Computed values

At the GGA-PBEsol level, CuAsS (Pmn2₁, no. 31) shows a computed band gap of 0.00 eV.

According to GGA-PBEsol, Cu5In (C2/m) has a computed band gap of 0.00 eV.

At the evGW0@r²SCAN level, K2NaInF6 (Fm-3m) shows a computed band gap of 10.06 eV.

At the HSE12+SOC level, TlGa₃Te₄S₄ (P1, no. 1) shows a computed band gap of 0.91 eV.

At the HSE level, Zn₅HgO₆ (C2/m, no. 12) shows a computed band gap of 1.12 eV.

According to HSE06+D3(BJ), N (C2/c, no. 15) (-2% [001] uniaxial strain) has a computed band gap of 9.53 eV. Experimentally, N2 (Pa-3) has an optical gap of 8.5 eV (film, 6 K, VUV absorption).

According to mBJ, LuH2O2Cl (P21/m) has a computed band gap of 6.89 eV.

At the GGA-PBEsol level, AgZn2Al3 (P2/m) shows a computed band gap of 0.00 eV.

According to GGA-PBEsol, FeRh2In (P4/mmm) (-4.5% uniaxial strain along [100], other dimensions held) has a computed band gap of 0.00 eV.

At the GW (G0W0@r²SCAN) level, tolovkite (IrSbS) (P213) shows a computed band gap of 1.81 eV.

According to HSEsol, Zn₂GeO₄ (I4̄2m, no. 121) (constrained to the Zn₂SiO₄ lattice) has a computed band gap of 3.95 eV. Experiment gives unstrained Zn2GeO4 (R-3) a band gap of 4.4 eV (powder, diffuse reflectance).

According to DFT-LDA, TaNb₃Au₂ (Amm2, no. 38) (constrained to the TaMo₃Au₂ lattice) has a computed band gap of 0.00 eV.

At the HISS level, Sc₅Co₄Ni (P4/mmm, no. 123) (+1.6% [100] uniaxial strain) shows a computed band gap of 0.00 eV.

According to HSE, Ba2Cu2Cd2S5 (C2/m) (+1% uniaxial strain along [001]) has a computed band gap of 2.19 eV. As measured, unstrained Ba2Cu2Cd2S5 (C2/m) has a band gap of 2.21 eV (UV-vis diffuse reflectance).

At the HSE level, CaTlSeCl (R3m) shows a computed band gap of 3.14 eV.

According to HISS+SOC, Ta2NbW3 (Cmmm) has a computed band gap of 0.00 eV.